| compound | symmetry | system | theory | remark | net magnetization [μB per atom] | expt. |
|---|---|---|---|---|---|---|
| Fe3Ni2 | R-3m | (0001) surface, 12.1 Å film | GGA-PBEsol | - | 1.90 | - |
| B2 CoFe | - | - | GGA-PBE | - | 2.25 | net moment = 2.42 μB/atom (at room temperature, by vibrating sample magnetometry, on an annealed powder) |
| 1T-chromium ditelluride | - | nanosheet, 2 layers | PW91 | - | 0.83 | - |
| tetrataenite (FeNi) | - | (110) facet, 10.7 Å film | GGA-PBEsol | - | 1.70 | - |
| monoclinic CrTiS4 | P2/m | nanosheet, 2 layers | r²SCAN | - | 0.36 | - |
| (11-20)-oriented hexagonal CuCo surface | P-6m2 | 6.1 Å film | RPBE | - | 0.84 | - |
| cubic Ni (nickel) | Fm-3m | (001) facet, 3.5 Å film | GGA-PBEsol | - | 0.71 | - |
| FeAl (iron monoaluminide) | - | (110)-oriented film, about 8 Å thick | GGA-PBEsol | - | 0.68 | - |
| Ru2FeSi | Fm-3m | (110) surface, 6.3 Å film | GGA-PBEsol | - | 0.83 | - |
| orthorhombic NiCoFe2 | Imm2 | - | LDA | - | 1.66 | - |
| MgCrPBr | Pmm2 | - | RPBE | - | 1.00 | - |
| (110)-oriented cubic PbFeRu2 surface | Fm-3m | 4.4 Å film | r²SCAN | - | 1.50 | - |
| (111)-oriented L12 NiFe3 surface | - | 8.1 Å film | GGA-PBEsol | - | 1.96 | - |
| (110)-oriented tetragonal Al2NiMn surface | P4/mmm | 5.9 Å film | LDA | - | 0.57 | - |
| (11-20)-oriented trigonal Cu2Co surface | P-3m1 | 5.0 Å film | GGA-PBEsol | - | 0.57 | - |
| (100)-oriented orthorhombic CuCsCl2Br surface | Cmcm | 7.2 Å film | GGA-PBE | - | 0.20 | - |
| orthorhombic MnZrSrBaO6 | Pmmm | - | r²SCAN | not the ground state | 0.30 | - |
| CrI3 (chromium triiodide) | - | nanosheet | revPBE | - | 0.75 | - |
| (0001)-oriented hexagonal SnMn3 surface | P63/mmc | 8.6 Å film | LDA | - | 1.67 | - |
| (111)-oriented cubic Pd3Gd surface | Pm-3m | 4.7 Å film | GGA-PBEsol | - | 1.80 | - |
| monoclinic VHfS4 | C2/m | nanosheet, 1 layer | r²SCAN | - | 0.17 | - |
| (110)-oriented tetragonal AlCuCo surface | I4mm | 4.0 Å film | GGA-PBEsol | - | 0.36 | - |
| trigonal RbFeMo2O8 (rubidium iron molybdate) | P-3m1 | (10-10) facet, 4.9 Å film | PBEsol+U | - | 0.42 | - |
| B20 manganese monosilicide | - | - | GGA-PBEsol | - | 0.46 | saturation moment per atom = 0.2 μB (cubic B20, single crystal, SQUID magnetometry) |
| rhombohedral Bi2MnS4 | R-3m | nanosheet, 2 layers | rev-vdW-DF2 | - | 0.71 | - |
| V3Al3BiSb2 | C2 | - | GGA-PBE | - | 0.17 | - |
| rhombohedral Fe7Nb3Ta3 | R3m | - | GGA-PBEsol | - | 0.58 | - |
| tetragonal Fe2AsCl | P4mm | nanosheet, 2 layers | LDA | - | 1.19 | - |
| monoclinic Ir2Mn2LaAs12 | C2/m | - | GGA-PBE | - | 0.06 | - |
| NiClI | R3m | - | rev-vdW-DF2 | - | 0.66 | - |
| monoclinic SnVSe4 | P2/m | - | optB88-vdW | - | 0.12 | - |
| ordered NiGaS2Br0.5Cl1.5 | - | nanosheet | r²SCAN | - | 0.03 | - |